Q: What does B3LYP give for AlO6ScY2 [R3]?
A: The calculated direct band gap is 6.789 eV.

Q: What does PBE+D3 give for trigonal tellurium (external pressure of 8 GPa) (remark: doubtful: it relaxed to a cell whose proportions differ from the given one's by over 8%; without LO-TO splitting)?
A: The highest optical phonon frequency at Γ is 136 cm⁻¹.
Experiment gives Te (crystalline tellurium, P3121) at ambient pressure a highest zone-centre phonon of 142 cm⁻¹ (Raman scattering).

Q: What does HSE06@PBE give for barium calcium tungstate (Ba2CaWO6) [I4/m] ((110) in-plane biaxial strain of +1.2%)?
A: The calculated direct band gap is 4.737 eV.
When unstrained Ba2CaWO6 (I4/m) is measured, the optical gap is 3.6 eV (at room temperature, from the onset of optical absorption).

Q: What does r²SCAN give for silver antimony sulfide (AgSbS2) [R3m]?
A: The hole eff. mass (directional harmonic avg.) is 0.284 m₀.

Task: estimate the r²SCAN result for MnCrB7C [Pm].
Answer: N(E) within ~0.2 eV of EF 0.258 states/eV per atom, spin polarization ratio near the Fermi energy 3.04 % and highest spin magnetic moment among all atomic sites 0.724 Bohr magnetons

Task: estimate the Tersoff (force field) result for ordered Si0.5Ge0.5 [Pmna] (strained +1.5% in shear between [100] and [010]) (remark: without LO-TO splitting).
Answer: highest optical phonon frequency at Γ 518 cm⁻¹
In experiments on Si0.5Ge0.5 (diamond-type random alloy, Fd-3m), the highest zone-centre phonon is 490 cm⁻¹ (film, 300 K, Raman scattering).

Q: What does PET-OMat-S (machine-learned potential) give for cubic perovskite PbSnO3 [Pm-3m] (at 4 GPa, started as Pmmm)?
A: The enthalpy relative to the Pm-3m phase is 0.00 meV/atom.

Q: What does PET-OMAD-S (machine-learned potential) give for PtSiTi [Pnma]?
A: The atomic volume is 14.5 A^3/atom.

Task: estimate the rev-vdW-DF2 result for orthorhombic GeS [Pnma] (+3.6% biaxial strain in the (100) plane, other dimensions held) (remark: doubtful).
Answer: hole eff. mass (directional harmonic avg.) 2.952 m₀
Measurements on unstrained GeS (orthorhombic layered, Pnma) find a hole mass of 1.59 m_e (along b, 77 K, ARPES).

Q: What does revTPSS give for FeMnNiPd [P4mm]?
A: The net magnetic moment μ is 1.92 μB/atom.

Q: What does GGA-PBEsol give for AlAs3Ga2 [P3m1] ([11-20] axis strained uniaxially by -1%)?
A: The softest optical mode frequency at q = 0 (negative if unstable) is 53.22 cm⁻¹.

Q: What does MACE-MPA-0 (machine-learned potential) give for ordered Mg0.25Cd0.75O [P-43m]?
A: The E_form is -1.54 eV per atom.